Q: What does optB88-vdW give for Ru4Rh5 [No. 139]?
A: The near-Fermi-level density of states (DOS, window half-width ≈ 0.4 eV) is 1.028 states/eV per atom.

Task: estimate the SOGGA result for MoIr3 [No. 194].
Answer: near-Fermi-level density of states (DOS, window half-width ≈ 0.4 eV) 0.625 states/eV per atom

Task: estimate the optB88-vdW result for Sr_Ba in Ba2Zn3In4Sn [No. 115] (doped with 25% strontium) (remark: doubtful: the k-mesh, or the interpolation on it, may be too coarse).
Answer: near-Fermi-level density of states (DOS, window half-width ≈ 0.4 eV) 0.368 states/eV per atom

Task: estimate the HSE06 result for a neutral La vacancy in La2AgBi [P4/mmm] (32-atom cell).
Answer: near-Fermi-level density of states (DOS, window half-width ≈ 0.4 eV) 0.685 states/eV per atom

Q: What does LDA give for As_Sn in Pt2Zn3Sn2 [No. 194] (site fraction 1/12)?
A: The near-Fermi-level density of states (DOS, window half-width ≈ 0.4 eV) is 0.279 states/eV per atom.

Q: What does r²SCAN give for Mn3FePt4Ni5 [No. 8] (remark: not the ground state)?
A: The near-Fermi-level density of states (DOS, window half-width ≈ 0.4 eV) is 0.579 states/eV per atom, the spin polarization around the Fermi energy is -37.12 %, the highest spin magnetic moment among all atomic sites is 3.843 μB and the ΔE_mix vs. I4/m Fe4Pt4Ni5 and I4/m Mn4Pt4Ni5 is -2.339 meV per atom.

Q: What does HSE06 give for D022 NbPd3?
A: The near-Fermi-level density of states (DOS, window half-width ≈ 0.4 eV) is 0.355 states/eV per atom.

Q: What does HSE12s give for H_i^0 in YTi2Rh2 [No. 139] (calculated in a cell of 25 atoms)?
A: The near-Fermi-level density of states (DOS, window half-width ≈ 0.4 eV) is 0.739 states/eV per atom.

Q: What does r2SCAN+rVV10 give for Ti_Ni in L10 NiPt [No. 123] (site fraction 1/16)?
A: The near-Fermi-level density of states (DOS, window half-width ≈ 0.4 eV) is 0.993 states/eV per atom, the spin polarization around the Fermi energy is -57.64 %, the net spin magnetic moment per cell is 18.14 μB and the highest spin magnetic moment among all atomic sites is 0.959 μB.

Q: What does HSE06 give for V_Ni^0 (6-fold site) in LaNi3Cu [No. 74] (calculated in a cell of 30 atoms)?
A: The near-Fermi-level density of states (DOS, window half-width ≈ 0.4 eV) is 0.359 states/eV per atom.

Task: estimate the OFR2 result for Mo3Cr [No. 123].
Answer: near-Fermi-level density of states (DOS, window half-width ≈ 0.4 eV) 0.715 states/eV per atom

Q: What does HSE06 give for TaW3N4 [No. 5]?
A: The near-Fermi-level density of states (DOS, window half-width ≈ 0.4 eV) is 0.267 states/eV per atom and the ΔE_mix vs. I41md WN and I41md TaN is -2.741 meV per atom.

Q: What does HISS give for Ru5Ni [No. 155]?
A: The near-Fermi-level density of states (DOS, window half-width ≈ 0.4 eV) is 0.657 states/eV per atom.

Task: estimate the LDA result for Sc substituting for Zr in Al4Zr2C5 [C2/m] (1 in 6).
Answer: near-Fermi-level density of states (DOS, window half-width ≈ 0.4 eV) 0.179 states/eV per atom

Q: What does TM give for Fe3Ge [No. 221]?
A: The near-Fermi-level density of states (DOS, window half-width ≈ 0.4 eV) is 0.734 states/eV per atom, the spin polarization around the Fermi energy is -35.83 % and the highest spin magnetic moment among all atomic sites is 2.188 μB.
When Fe3Ge (Pm-3m) is measured, the ordered moment is 2.2 μB (for Fe, by magnetisation measurements).

Q: What does LDA give for a neutral Ge vacancy (site 6 of 8) in SnGe4 [Cm] (30-atom cell)?
A: The near-Fermi-level density of states (DOS, window half-width ≈ 0.4 eV) is 0.200 states/eV per atom.

Q: What does HISS give for ScHf2Pt9 [No. 123]?
A: The near-Fermi-level density of states (DOS, window half-width ≈ 0.4 eV) is 0.270 states/eV per atom.

Q: What does LDA give for Ag_Au in auricupride (AuCu3) (site fraction 1/8)?
A: The near-Fermi-level density of states (DOS, window half-width ≈ 0.4 eV) is 0.288 states/eV per atom.

Q: What does LDA give for Zn_Pd^0 in Pd2AuZn3 [No. 123] (calculated in a cell of 24 atoms)?
A: The near-Fermi-level density of states (DOS, window half-width ≈ 0.4 eV) is 0.323 states/eV per atom.

Task: estimate the PBEsol result for P substituting for N (next to 3 Hf and 3 Nb) in HfNbN2 [P-6m2] (1 in 24).
Answer: near-Fermi-level density of states (DOS, window half-width ≈ 0.4 eV) 0.307 states/eV per atom

Q: What does BLYP give for VIr3 [Pm-3m]?
A: The near-Fermi-level density of states (DOS, window half-width ≈ 0.4 eV) is 0.720 states/eV per atom.

Task: estimate the PBEsol result for C_i^0 in Fe2CoNi3 [No. 65] (calculated in a cell of 36 atoms).
Answer: near-Fermi-level density of states (DOS, window half-width ≈ 0.4 eV) 0.861 states/eV per atom, spin polarization around the Fermi energy -47.90 %, net spin magnetic moment per cell 50.76 μB and highest spin magnetic moment among all atomic sites 2.726 μB

Q: What does r²SCAN give for V_Sr^0 in Ba8Sr2Ca [No. 2] (calculated in a cell of 33 atoms)?
A: The near-Fermi-level density of states (DOS, window half-width ≈ 0.4 eV) is 1.523 states/eV per atom.

Task: estimate the r²SCAN result for Ag6InGa8 [No. 148] (remark: doubtful).
Answer: near-Fermi-level density of states (DOS, window half-width ≈ 0.4 eV) 0.263 states/eV per atom